First-principles data

| Crystal | Symmetry | System | Method | Remark | top zone-centre optical mode [cm⁻¹] | observed |
|---|---|---|---|---|---|---|
| orthorhombic boron nitride (BN) | Fmm2 | +2.25% shear strain between [001] and [100] | GFN1-xTB (tight binding) | without LO-TO splitting | 1268 | unstrained BN (hexagonal, AA' stacking, P63/mmc): highest zone-centre phonon 1366 cm⁻¹ (Raman spectroscopy) |